DFT results

## SrYAgTe₃ (Cmcm)
LDA results
calculated bandgap energy: 0.75 eV

## Zr2PdAu (P4/mmm)
r2SCAN results
calculated bandgap energy: 0.00 eV

## W₂IrCo (P4/mmm), same cell size and shape as W₂IrRh
HSEsol results
calculated bandgap energy: 0.00 eV

## MgGa2SiN4 (I-42m), at 6 GPa
DD-r2SCANH results
calculated bandgap energy: 5.23 eV

## Rb2PdF3Br (Amm2)
HSE06 results
calculated bandgap energy: 3.07 eV

## Ga₂AlP₂As (I4̄m2), biaxial ε∥ = -2.25%, (001) plane
LDA results
calculated bandgap energy: 1.10 eV

## Ta₂MoSe₄Te₂ (P3m1), -1.2% strain applied along the [112̄0] axis
MS1 results
calculated bandgap energy: 0.00 eV

## WMoO6 (R3m), at 2 GPa
revPBE0 results
calculated bandgap energy: 4.28 eV

## CdAsS2Br (C2/m)
r2SCAN results
calculated bandgap energy: 1.22 eV

## Sr₆SbAs₂Br₃ (C2/m)
DD-RSH-CAM+SOC results
calculated bandgap energy: 2.23 eV

## tetragonal beta-bismuth sesquioxide
vdW-DF-C09 results
calculated bandgap energy: 1.56 eV
expt.: optical gap = 2.27 eV (from a Tauc plot for an indirect gap, at an unstated temperature, by diffuse reflectance, on a powder)

## CsBaN₃O₆ (R3), same cell size and shape as CsCaN₃O₆
r2SCAN-L results
calculated bandgap energy: 2.09 eV

## CdPbO₃ (R3̄)
HISS+SOC results
calculated bandgap energy: 2.22 eV

## B₅N₂P₂Sb (R3m)
HSE06 results
calculated bandgap energy: 0.00 eV

## SrCaAuGa (R3m)
PBEsol results
calculated bandgap energy: 0.00 eV

## germanium disulphide (GeS₂) (P3₁21), biaxial ε∥ = +0.75%, (0001) plane
HSE06 results
calculated bandgap energy: 3.04 eV
expt.: unstrained GeS2 (amorphous, glass): optical gap = 3.2 eV (approximate)

## TiHfIr2 (P4/mmm)
HSE06 results
calculated bandgap energy: 0.00 eV

## CdTiTeO₆ (P312)
B3LYP results
calculated bandgap energy: 3.93 eV

## Ta₂TiN₃ (Amm2)
LAK results
calculated bandgap energy: 0.00 eV

## YRhPt (Imma)
r2SCAN-L results
calculated bandgap energy: 0.00 eV

## BeZnCd₄Se₆ (Cm), same cell size and shape as BeZnCd₄S₆
AM05 results
calculated bandgap energy: 1.38 eV

## CdZnAlIn3O8 (R3m)
PBEsol results
calculated bandgap energy: 0.92 eV

## TaSi2C3 (P3m1), +2% uniaxial strain along [0001], other dimensions held
HSE06 results
calculated bandgap energy: 0.00 eV

## Cu₂Zn₃ (R3̄m), same cell size and shape as Pd₂Zn₃
HISS results
calculated bandgap energy: 0.00 eV